{"compound": "MnFe4Ge3", "space_group": "Im-3m", "method": "PBEsol", "bulk modulus [GPa]": 233}
{"compound": "CoNi3(11-20)", "space_group": "P-6m2", "system": "t_film = 7.4 Å", "method": "HSEsol", "remark": "doubtful: the cells may be in different spin or electronic states, so their differences needn't come from the stated change", "magnetic moment [μB per atom]": 1.12}
{"compound": "MgCd5S6", "space_group": "P3m1", "system": "As substituting for S (site 2 of 6), 1 in 18", "method": "r2SCAN", "calculated widest gap near the Fermi level [eV]": 1.391, "calculated gap between filled and empty levels [eV]": 0.000}
{"compound": "rock-salt tin(II) telluride", "space_group": "Fm-3m", "method": "B3LYP", "remark": "doubtful", "calculated widest gap near the Fermi level [eV]": 0.866, "calculated gap between filled and empty levels [eV]": 0.866, "experimental value": "band gap 0.18 eV (rock salt)"}